DFT results

1. Y6Au2S (space group No. 14): r2SCAN meta-GGA formation energy -0.96 eV/atom
2. Ba2Pd6SiB (space group R-3m): r2SCAN meta-GGA formation energy -0.59 eV/atom
3. NaMg2(SO3)2(OH)·H2O (space group P-1): r2SCAN+rVV10 formation energy -1.84 eV/atom
4. Na2UPuN4 (space group No. 10): r2SCAN meta-GGA formation energy -1.17 eV/atom
5. Y6Pd2Au (space group No. 71): r2SCAN meta-GGA formation energy -0.61 eV/atom
6. SrCa4Cu2N4 (space group No. 130): r2SCAN meta-GGA formation energy -0.79 eV/atom
7. Sr2IrPdIn4 (space group No. 38): r2SCAN meta-GGA formation energy -0.61 eV/atom
8. K3DyY2O6 (space group No. 12): r2SCAN meta-GGA formation energy -3.02 eV/atom
9. Ga4Cr2O9 (space group No. 165): r2SCAN+U formation energy -2.22 eV/atom
10. SrZnV(PO4)2 (space group P-1): r2SCAN+U formation energy -2.65 eV/atom
11. TaNbCo2Sn2 (space group No. 6): r2SCAN meta-GGA formation energy -0.27 eV/atom
12. CaFe3Si2O8(OH) (space group Pnma): r2SCAN+U formation energy -2.40 eV/atom
13. β-HfNi3 (space group No. 194): r2SCAN meta-GGA formation energy -0.50 eV/atom; vs lab value: formation enthalpy -200 kJ/mol
14. Y6Ge2BiTe3 (space group C2/m): r2SCAN+rVV10 formation energy -1.43 eV/atom
15. Sr8As2N3 (space group No. 12): r2SCAN+rVV10 formation energy -0.93 eV/atom
16. Sc2PdCuIn4 (space group No. 38): r2SCAN meta-GGA formation energy -0.49 eV/atom
17. Zr4PdZn (space group No. 123): r2SCAN meta-GGA formation energy -0.36 eV/atom
18. LaSc2Pd4Al (space group R-3m): r2SCAN meta-GGA formation energy -0.86 eV/atom
19. C9H18N2O3S (space group No. 4): r2SCAN+rVV10 formation energy -0.31 eV/atom
20. V4CrGa (space group No. 12): r2SCAN meta-GGA formation energy -0.07 eV/atom
21. ScV2Pd9 (space group P4/mmm): r2SCAN meta-GGA formation energy -0.47 eV/atom
22. Rb3La3USe8 (space group R-3m): r2SCAN+rVV10 formation energy -1.96 eV/atom
23. BaMg6Si2 (space group No. 123): r2SCAN meta-GGA formation energy -0.20 eV/atom
24. Ir2ZnAl (space group Fm-3m): r2SCAN meta-GGA formation energy -0.67 eV/atom
25. CsTmCoS3 (space group Cmcm): r2SCAN+rVV10 formation energy -1.63 eV/atom
26. C10H10ClNO3 (space group P21): r2SCAN+rVV10 formation energy -0.29 eV/atom
27. NbNi3Pd2 (space group No. 65): r2SCAN meta-GGA formation energy -0.19 eV/atom
28. V2AuAl (space group No. 139): r2SCAN meta-GGA formation energy -0.37 eV/atom
29. Ba5P2O2 (space group No. 69): r2SCAN+rVV10 formation energy -1.94 eV/atom
30. Ni4Pt4Ga (space group No. 139): r2SCAN meta-GGA formation energy -0.26 eV/atom
31. CdIn2SnBr6 (space group No. 99): r2SCAN+rVV10 formation energy -0.77 eV/atom
32. Y5BiSe5 (space group No. 12): r2SCAN+rVV10 formation energy -1.93 eV/atom